Computed values

compound  symmetry  method  remark  cell volume per atom [Å³ per atom]  expt.
SrCoGa  Pbcm  PBE  -  21.1  -
PbZrO$_{3}$  Amm2  MACE-MPA-0+D3(BJ) (machine-learned potential)  -  15.0  volume = 14.36 Å³/atom (diffraction)
Fe4O3F5  Cmcm  PBEsol  not the ground state  10.9  -
β-Si3N4  P63/m  PBE  -  10.7  volume = 10.39 Å³/atom (150 K, diffraction)